chalcopyrite MnGeAs2 (at the r²SCAN equilibrium geometry) was studied in HISS, where its calculated bandgap equals 1.9 eV.
Within r2SCAN0, hexagonal GdRu2 (space group P6_3/mmc) is found to have a ΔEf of -0.4 eV per atom. In the lab, it shows a formation enthalpy of -65.1 kJ/mol (powder, direct synthesis calorimetry).
Within r2SCAN0, zircon-type ErVO4 is found to have a second-order elastic constant C33 of 358 GPa, a second-order elastic constant C44 of 55.5 GPa and a second-order elastic constant C66 of 21.7 GPa. Measurements on it find a C33 of 313 GPa (Brillouin scattering), a C44 of 50.1 GPa (Brillouin scattering) and a C66 of 17.7 GPa (Brillouin scattering).
alpha-BeBr2 was studied in HSE06+D3, where its volume equals 26 Å³ per atom. Experimentally, it has a volume of 26.77 Å³/atom (diffraction).